First-principles data

When L12 TiPd3 [Pm-3m] (+0.75% biaxial strain in the (111) plane) is calculated with r2SCAN, the unit-cell parameter a is 3.906 Å, the volumetric mass density is 10.23 g/cc, the mean nearest-neighbor separation is 2.751 Å, the shortest Pd–X distance (X in the first shell) is 2.751 Å, the distance from Pd to its farthest first-shell neighbor is 2.773 Å and the relative change in the (111) interplanar spacing is -0.495 %. Experimentally, unstrained TiPd3 (Pm-3m) has a = 3.82 Å (diffraction).
When SOI₂ [P2₁/m] is calculated with HSE06+D3(BJ), the lowest optical phonon frequency at Γ (imaginary shown as negative) is 29.38 cm-1.
When NaMg₄SbBi₂ [P4/mmm] is calculated with SevenNet-l3i5 (machine-learned potential), the formation energy is -0.27 eV/atom.
We ran PBEsol on SnZnHf₄C₂ [P-6m2] and found that its formation energy is -0.72 eV/atom.
We ran PBEsol on Zn₃CuY₃Si₂ [P-62m] and found that its electron-phonon resistivity at 300 K is 36.6 μΩ-cm.
We ran HSE06 on Ti₂SiGe [P2/m] and found that its volume per atom is 15.2 Å³/atom.
We ran PET-OMAD-S (machine-learned potential) on Al₄Li₄Si₃Ge [P-43m] and found that its Voigt–Reuss–Hill shear modulus is 49.19 GPa, its E_VRH is 117.4 GPa, its highest Γ-point phonon frequency of the simulation cell is 401.0 cm-1, its alloy formation enthalpy from the F-43m parent compounds LiAlGe and LiAlSi is -0.190 meV per atom, its ν_VRH is 0.193 and its longitudinal acoustic velocity (polycrystalline average) is 7.415 km s⁻¹.
We ran PBEsol on Bi₂YLa [R-3m] and found that its volume per atom is 32.7 Å³/atom.
When In₃N₂P [I-4m2] is calculated with r2SCAN, the formation energy is -0.06 eV/atom.
We ran PBEsol on TaZrHfN₃ [C2/c] and found that its density of states N(E) averaged over approximately E_F ± 0.4 eV is 0.350 states/eV per atom and its highest Γ-point phonon frequency of the simulation cell is 583.0 cm-1.
We ran SevenNet-0 (machine-learned potential) on CuRuNb₂ [Cmmm] and found that its volume per atom is 15.9 Å³/atom.
When GeP [P-3m1] is calculated with r2SCAN+rVV10, the volumetric mass density is 3.961 g/cc, the mean nearest-neighbor separation is 2.342 Å, the unit-cell parameter a is 3.636 Å and the ⟨d_NN⟩ (Ge site, 4-fold coordination) is 2.368 Å. In the lab, GeP (tetragonal high-pressure phase (distorted NaCl), quenched, I4mm) shows a density of 4.9 g/cm³ (X-ray density).
When Ni₂C [P-62m] is calculated with AM05 (remark: doubtful: it includes the strain energy of another functional's geometry), the formation energy is 0.30 eV/atom.
When BeCdHgSe3 [Cm] is calculated with HISS, the calculated E_g is 1.80 eV.
When TaAlBa₂O₆ [Fm-3m] is calculated with PBEsol, the calculated direct band gap is 3.654 eV.
When LaCu2Ga3 [P6/mmm] (+0.8% biaxial strain in the (10-10) plane) is calculated with r2SCAN, the volume per atom is 17.4 Å³/atom.
When K₂Rb₃CsAs₂ [P3m1] (+2% axial strain in the [0001] direction) is calculated with LDA, the density of states N(E) averaged over approximately E_F ± 0.2 eV is 0.631 states/eV per atom.
When Al₂Mg₆Ba [P4/mmm] is calculated with AM05, the density of states N(E) averaged over approximately E_F ± 0.2 eV is 0.415 states/eV per atom.
When GaZr₂P [R-3m] is calculated with PBEsol, the direction-averaged ρλ is 43.99 10⁻¹⁶ Ω m², the basal-plane ρλ is 41.12 10⁻¹⁶ Ω m², the ρ_0λ along c is 51.13 10⁻¹⁶ Ω m², the ν_VRH is 0.350, the longitudinal acoustic velocity (polycrystalline average) is 5.357 km s⁻¹ and the transverse sound velocity v_t of the polycrystalline aggregate is 2.573 km s⁻¹.
We ran r2SCAN on AuLiSrGeS₂Se₂ [P1] (remark: doubtful) and found that its ε(0) is 13.5.
We ran LDA on Bi₂PbS₄ [R-3m] and found that its lowest optical phonon frequency at Γ (imaginary shown as negative) is 38.01 cm-1.
When Zn₂Ni₂La₄BC [I4/mmm] is calculated with AM05, the formation energy is -0.17 eV/atom.
We ran PBEsol on Mn₂CSb [P6₃/mmc] and found that its elastic stiffness c44 is -5.05 GPa and its largest on-site spin moment is 1.959 μB.
When Ga₂AlNAs₂ [Imm2] (+1.5% axial strain in the [100] direction) is calculated with M08-SO, the calculated direct band gap is 2.659 eV.
When half-Heusler CuMgSb is calculated with HSE12+SOC, the calculated E_g is 0.00 eV.
We ran LDA on Cd₃AuBa [I4mm] and found that its calculated E_g is 0.00 eV.
When AlW [P4/nmm] is calculated with PBEsol, the electron-phonon resistivity at 300 K is 15.0 μΩ-cm.
We ran PBEsol on SnAs [P6₃/mmc] and found that its elastic stiffness c33 is 168.1 GPa, its elastic stiffness c44 is 48.37 GPa, its ν_VRH is 0.253, its longitudinal acoustic velocity (polycrystalline average) is 4.295 km s⁻¹, its transverse sound velocity v_t of the polycrystalline aggregate is 2.468 km s⁻¹ and its Debye temperature Θ_D from the average sound velocity is 283.9 K. As measured, SnAs (Fm-3m) has a Debye temperature of 204 K (single crystal, calorimetric, T^3 term of low-temperature specific heat).
We ran AFQMC on SrCa2O3 [Immm] and found that its E_coh per atom is 5.182 eV/atom.
When NiPtIrHf [Pmmm] is calculated with r2SCAN, the volumetric mass density is 17.52 g/cc, the mean nearest-neighbor separation is 2.719 Å, the unit-cell parameter a is 3.811 Å, the unit-cell parameter b is 3.878 Å and the ⟨d_NN⟩ (Hf site, 12-fold coordination) is 2.757 Å.
We ran GAM on stannite Cu2CdGeSe4 [I-42m] and found that its calculated E_g is 0.00 eV. Experimentally, Cu2CdGeSe4 (I-42m) has an optical gap of 1.2 eV (taken as a direct gap, at 300 K, from a Tauc plot of absorption, on a single crystal).
We ran PBEsol+U on VBaSbO₆ [P312] and found that its conduction-band effective mass is 0.95 m_0.